{"compound": "Ni3Ag2Cu2", "space_group": "C2/m, #12", "method": "EAM (force field)", "atomic volume [A^3/atom]": 13.4}
{"compound": "Cu3As2O8", "space_group": "P-1", "experiment": "Cu3As2O8 (P21/c): volume 11.89 Å³/atom (diffraction)", "method": "r²SCAN", "remark": "not the ground state", "atomic volume [A^3/atom]": 11.8}
{"compound": "Sr5LaN4", "space_group": "C2/m, #12", "system": "-0.5% equibiaxial strain in (100)", "method": "r²SCAN", "atomic volume [A^3/atom]": 23.9}
{"compound": "C3H12GaN", "space_group": "R3m, #160", "system": "at 4 GPa", "experiment": "C3H12GaN (R3m) at ambient pressure: volume 9.78 Å³/atom (150 K, diffraction)", "method": "r2SCAN+D4", "atomic volume [A^3/atom]": 7.5}
{"compound": "Li2SrSnSe4", "space_group": "I-42m, #121", "method": "r²SCAN", "atomic volume [A^3/atom]": 25.7}
{"compound": "In2SnSe", "space_group": "Pmm2, #25", "method": "PBEsol", "atomic volume [A^3/atom]": 32.3}
{"compound": "PbTe", "space_group": "Cmcm", "experiment": "PbTe (Fm-3m): volume 33.36 Å³/atom (120 K, diffraction)", "method": "rev-vdW-DF2", "atomic volume [A^3/atom]": 33.9}
{"compound": "Ni3Al3Si", "space_group": "R-3m, #166", "method": "r²SCAN", "atomic volume [A^3/atom]": 12.7}
{"compound": "Pd2As", "space_group": "Cmc21", "system": "-3.6% biaxial strain in the (001) plane", "experiment": "unstrained Pd2As (Cmc21): volume 14.98 Å³/atom (diffraction)", "method": "PET-MAD-S 1.6 (machine-learned potential)", "atomic volume [A^3/atom]": 15.2}
{"compound": "Ca2CdAsBi", "space_group": "Cmc21, #36", "method": "r²SCAN", "atomic volume [A^3/atom]": 28.1}
{"compound": "PtFe2Ni5", "space_group": "Cmmm, #65", "method": "PET-OMat-S (machine-learned potential)", "atomic volume [A^3/atom]": 11.7}
{"compound": "MgZrPdIn", "space_group": "F-43m, #216", "method": "MS-B86bl", "atomic volume [A^3/atom]": 19.4}
{"compound": "VWMoPd", "space_group": "P4mm, #99", "system": "P4mm ordered phase, 29% dissimilar pairs", "method": "PET-OMat-S (machine-learned potential)", "atomic volume [A^3/atom]": 15.2}
{"compound": "HfSeTe", "space_group": "I212121", "method": "HSE06", "atomic volume [A^3/atom]": 38.3}
{"compound": "Rb2MnBr4", "space_group": "Fmmm, #69", "system": "-2% uniaxial strain parallel to [001]", "method": "PBEsol", "atomic volume [A^3/atom]": 32.8}
{"compound": "Hg4PbSe4Te", "space_group": "Imm2, #44", "method": "r²SCAN", "atomic volume [A^3/atom]": 32.7}
{"compound": "D022 TaPd3", "space_group": "I4/mmm, #139", "experiment": "volume 15.01 Å³/atom (diffraction)", "method": "EAM (force field)", "atomic volume [A^3/atom]": 15.7}
{"compound": "Zr2TiWN4", "space_group": "C2/m, #12", "system": "-0.5% equibiaxial strain in (100)", "method": "PBEsol", "atomic volume [A^3/atom]": 10.6}
{"compound": "Rh2Pd3", "space_group": "R-3m, #166", "method": "PBEsol", "atomic volume [A^3/atom]": 14.1}
{"compound": "MgHF", "space_group": "I41md", "method": "PET-MAD-S 1.6 (machine-learned potential)", "atomic volume [A^3/atom]": 10.6}
{"compound": "AgSn2Sb", "space_group": "R-3m, #166", "method": "PBEsol", "atomic volume [A^3/atom]": 25.4}
{"compound": "Ga7P5Sb2", "space_group": "R3m", "system": "+1.5% biaxial strain in the (10-10) plane", "method": "SevenNet-l3i5 (machine-learned potential)", "atomic volume [A^3/atom]": 23.6}
{"compound": "Cs2KRbMg2Cd2Sb4", "space_group": "Fmm2, #42", "system": "+2.4% uniaxial strain parallel to [100]", "method": "HSE06", "atomic volume [A^3/atom]": 36.0}
{"compound": "SrO", "space_group": "P63/mmc, #194", "system": "-1% equibiaxial strain in (11-20)", "experiment": "unstrained SrO (Fm-3m): volume 17.01 Å³/atom (diffraction)", "method": "PET-OMat-S+D3(BJ) (machine-learned potential)", "atomic volume [A^3/atom]": 16.7}